Simulation summary

We ran r2SCAN on Y2PdGe (Amm2) and found that its length of lattice vector a is 4.290 Å, its b is 3.924 Å, its c lattice constant is 10.86 Å, its crystallographic density Dx is 6.481 g/cm^3 and its mean nearest-neighbour distance is 2.874 Å.
We ran r2SCAN on MgMoO4 (Cmcm) and found that its length of lattice vector a is 5.738 Å, its b is 8.608 Å, its c lattice constant is 6.328 Å, its crystallographic density Dx is 3.916 g/cm^3 and its mean nearest-neighbour distance is 1.813 Å.
We ran PBEsol on monoclinic SnZnTi2 (C2/m) and found that its length of lattice vector a is 5.683 Å, its b is 5.671 Å, its c lattice constant is 4.125 Å, its crystallographic density Dx is 6.989 g/cm^3, its mean nearest-neighbour distance is 2.836 Å and its mean interatomic distance between zinc and its 12 nearest neighbouring atoms is 2.865 Å.
We ran r2SCAN on trigonal SnGeSi (P3m1) ((0001) biaxial strain, ε = -2%) and found that its length of lattice vector a is 4.090 Å, its c lattice constant is 10.32 Å, its crystallographic density Dx is 4.876 g/cm^3, its mean nearest-neighbour distance is 2.473 Å, its shortest Si–neighbor distance in the first coordination shell is 2.344 Å and its largest Si–ligand distance in the first coordination shell is 2.544 Å.
We ran HSE06 on monoclinic CuGaO2 (C2/m) and found that its length of lattice vector a is 5.171 Å, its b is 2.985 Å, its c lattice constant is 5.979 Å, its crystallographic density Dx is 6.211 g/cm^3, its mean nearest-neighbour distance is 1.893 Å and its mean interatomic distance between gallium and its 6 nearest neighbouring atoms is 1.994 Å. Experiment gives CuGaO2 (R-3m) a density of 6.034 g/cm³ (X-ray).
We ran r2SCAN on tetragonal Pt2TiScCa (I-4m2) and found that its length of lattice vector a is 4.406 Å, its c lattice constant is 10.92 Å, its crystallographic density Dx is 8.194 g/cm^3 and its mean nearest-neighbour distance is 2.772 Å.
When rhombohedral CuCs5Sb2 (R-3m) is calculated with r2SCAN, the length of lattice vector a is 6.474 Å, the c lattice constant is 29.58 Å, the crystallographic density Dx is 4.507 g/cm^3, the mean nearest-neighbour distance is 3.355 Å and the average nearest-neighbor distance for antimony atoms is 2.492 Å.
When monoclinic PdTeO3 (P2_1/m) ((001) biaxial strain, ε = -0.5%) is calculated with r2SCAN+rVV10, the length of lattice vector a is 3.865 Å, the b is 6.214 Å, the c lattice constant is 6.429 Å, the crystallographic density Dx is 6.228 g/cm^3, the mean nearest-neighbour distance is 1.929 Å and the shortest Te–neighbor distance in the first coordination shell is 1.890 Å.
We ran r2SCAN+D3(BJ) on monoclinic ZrSe3 (P2_1/m) ((001) biaxial strain, ε = +1.5%) and found that its length of lattice vector a is 5.509 Å, its b is 3.815 Å, its c lattice constant is 9.404 Å, its crystallographic density Dx is 5.561 g/cm^3, its mean nearest-neighbour distance is 2.541 Å and its shortest Zr–neighbor distance in the first coordination shell is 2.739 Å. Experimentally, ZrSe3 (P21/m) has a = 5.415, b = 3.753, c = 9.473 Å (295 K, powder X-ray diffraction, on the paper's own axes).
When Ti2Ru3P2 (R3m) is calculated with HSE06, the length of lattice vector a is 4.097 Å, the c lattice constant is 20.08 Å, the crystallographic density Dx is 7.867 g/cm^3 and the mean nearest-neighbour distance is 2.462 Å.
We ran r2SCAN on cubic Rh3Ti5 (Im-3m) and found that its length of lattice vector a is 6.206 Å, its crystallographic density Dx is 7.616 g/cm^3 and its mean nearest-neighbour distance is 2.687 Å.
We ran HSE06 on cubic SrBaSi (F-43m) and found that its length of lattice vector a is 7.836 Å, its crystallographic density Dx is 3.493 g/cm^3 and its mean nearest-neighbour distance is 3.393 Å.
We ran r2SCAN on rhombohedral Sc2S3 (R-3) (at 2 GPa) and found that its length of lattice vector a is 6.368 Å, its c lattice constant is 18.06 Å, its crystallographic density Dx is 2.924 g/cm^3, its mean nearest-neighbour distance is 2.529 Å, its shortest S–neighbor distance in the first coordination shell is 2.521 Å and its largest S–ligand distance in the first coordination shell is 2.635 Å. When Sc2S3 (Fddd) at ambient pressure is measured, the density is 2.91 g/cm³.
We ran HSE06 on In2GaAlP3Sb (Cm) (-2% biaxial strain in the (001) plane) and found that its length of lattice vector a is 8.124 Å, its b is 8.053 Å, its c lattice constant is 5.986 Å, its crystallographic density Dx is 4.588 g/cm^3, its mean nearest-neighbour distance is 2.457 Å and its shortest Al–neighbor distance in the first coordination shell is 2.390 Å.
When hexagonal CaTe (P6_3/mmc) (P = 1.5 GPa, initial structure type NiAs) is calculated with r2SCAN, the length of lattice vector a is 4.399 Å, the c lattice constant is 7.561 Å, the crystallographic density Dx is 4.395 g/cm^3, the mean nearest-neighbour distance is 3.166 Å and the smallest separation between any calcium atom and another atom is 3.166 Å. Experimentally, CaTe (B1, Fm-3m) at ambient pressure has a density of 4.33 g/cm³.
We ran r2SCAN on orthorhombic CdAuCsSe2 (Cmme) ((001) biaxial strain, ε = +0.75%) and found that its length of lattice vector a is 6.830 Å, its b is 14.52 Å, its c lattice constant is 6.389 Å, its crystallographic density Dx is 6.294 g/cm^3, its mean nearest-neighbour distance is 2.744 Å and its shortest Cd–neighbor distance in the first coordination shell is 2.708 Å.
We ran r2SCAN on tetragonal CdZnO2 (P4/mmm) (uniaxial [001] strain of +2.4%) and found that its length of lattice vector a is 3.176 Å, its c lattice constant is 4.623 Å, its crystallographic density Dx is 7.469 g/cm^3, its mean nearest-neighbour distance is 2.246 Å, its shortest Zn–neighbor distance in the first coordination shell is 2.246 Å and its largest Zn–ligand distance in the first coordination shell is 2.312 Å.
When monoclinic Ge5Si3 (Pm) ((001) biaxial strain, ε = +3.6%) is calculated with r2SCAN, the length of lattice vector a is 6.721 Å, the b is 4.071 Å, the c lattice constant is 6.710 Å, the crystallographic density Dx is 4.046 g/cm^3, the mean nearest-neighbour distance is 2.423 Å and the shortest Si–neighbor distance in the first coordination shell is 2.400 Å.
When tetragonal Cu2SiO4 (I-42d) ((001) biaxial strain, ε = -0.8%) is calculated with r2SCAN, the length of lattice vector a is 6.982 Å, the crystallographic density Dx is 4.633 g/cm^3, the mean nearest-neighbour distance is 1.716 Å, the shortest Si–neighbor distance in the first coordination shell is 1.632 Å and the largest Si–ligand distance in the first coordination shell is 1.632 Å.
When Mg2ZrN2 (P-3m1) (-1% uniaxial strain along [0001]) is calculated with r2SCAN, the length of lattice vector a is 3.199 Å, the c lattice constant is 7.653 Å, the crystallographic density Dx is 4.109 g/cm^3, the mean nearest-neighbour distance is 2.235 Å, the shortest Mg–neighbor distance in the first coordination shell is 2.235 Å and the largest Mg–ligand distance in the first coordination shell is 2.235 Å.
We ran PBEsol on cubic NbBaO3 and found that its length of lattice vector a is 4.073 Å, its crystallographic density Dx is 6.838 g/cm^3 and its mean nearest-neighbour distance is 2.205 Å. In experiments on NbBaO3 (Pm-3m), a = 4.093 Å (perovskite, second of two samples, powder diffraction).
When monoclinic NOCl (P2_1/c) (at 6 GPa) is calculated with rVV10, the length of lattice vector a is 5.673 Å, the b is 5.310 Å, the c lattice constant is 7.294 Å, the crystallographic density Dx is 2.437 g/cm^3, the mean nearest-neighbour distance is 1.524 Å and the shortest N–neighbor distance in the first coordination shell is 1.125 Å.
We ran PBEsol on beta-tin Ge (I41/amd) (remark: doubtful: the k-mesh, or the interpolation on it, may be too coarse) and found that its length of lattice vector a is 5.086 Å and its c lattice constant is 2.845 Å.
When tetragonal Al3AsSb2 (I-4m2) ((001) biaxial strain, ε = -2.4%) is calculated with r2SCAN, the length of lattice vector a is 4.154 Å, the c lattice constant is 18.43 Å, the crystallographic density Dx is 4.171 g/cm^3, the mean nearest-neighbour distance is 2.562 Å, the shortest Sb–neighbor distance in the first coordination shell is 2.629 Å and the largest Sb–ligand distance in the first coordination shell is 2.631 Å.